## hexagonal boron arsenide (No. 187), 2D sheet, 2 layers
HSE06@PBE results
calculated electronic band gap: 1.10 eV
observed: bulk BAs (cubic (zinc blende), F-43m): band gap = 1.82 eV (single crystal, 300 K, UV-visible absorption)

## monoclinic HfNbZr4Ti2Si8 (No. 6)
PW91 results
calculated electronic band gap: 0.00 eV

## tetragonal bismuth oxyselenide (No. 139)
HSE06@PBE results
calculated electronic band gap: 1.20 eV

## AuS, (10-10) film, about 10 Å thick
DFT (PBEsol) results
calculated electronic band gap: 0.00 eV

## Hf3TiSe8 (C2/m)
AM05 results
remark: doubtful: the cell's symmetry or starting geometry may have kept it from a lower structure
calculated electronic band gap: 0.00 eV

## monoclinic ordered Zr0.5Ti0.5Si2 (No. 6)
revPBE results
calculated electronic band gap: 0.00 eV

## Al3As2Sb (Imm2), (100) surface, 8.3 Å film
HSE06@PBE results
calculated electronic band gap: 1.67 eV

## α-beryllium chloride
PBE+D3(BJ) results
calculated electronic band gap: 6.54 eV

## rhombohedral ordered Ga0.75Al0.25As(11-20) (No. 160), 10.0 Å film
HSE06+D3(BJ)-ATM results
calculated electronic band gap: 1.32 eV
observed: Ga0.75Al0.25As (alloy, F-43m): band gap = 1.81 eV (film, 300 K, direct, reflectivity)

## Rb2LiFeF6 (P-3m1), (11-20) surface, 6.1 Å film
DFT (PBEsol) results
calculated electronic band gap: 1.61 eV

## rhombohedral Sb2Se2Te (No. 160), 2D sheet, 1 layer
DFT (LDA) results
calculated electronic band gap: 0.68 eV

## monoclinic ordered Bi4Te1.5Se1.5 (No. 12)
DFT (PBE) results
calculated electronic band gap: 0.00 eV

## InGaAsSb (P3m1), (11-20) surface, 6.4 Å film
B3LYP results
calculated electronic band gap: 1.61 eV

## modified-fluorite ruthenium dioxide(110), 3.4 Å film
DFT (PBE) results
calculated electronic band gap: 0.00 eV
observed: bulk RuO2 (rutile, P42/mnm): band gap = 0 eV (metallic, no gap)

## Ga2Al5PAs6 (Cm)
DFT (PBE) results
calculated electronic band gap: 1.35 eV

## orthorhombic tantalum pentoxide(010) (No. 65), 13.0 Å film
DFT (PBEsol) results
calculated electronic band gap: 0.92 eV
observed: bulk Ta2O5 (phase not stated): band gap = 4.0 eV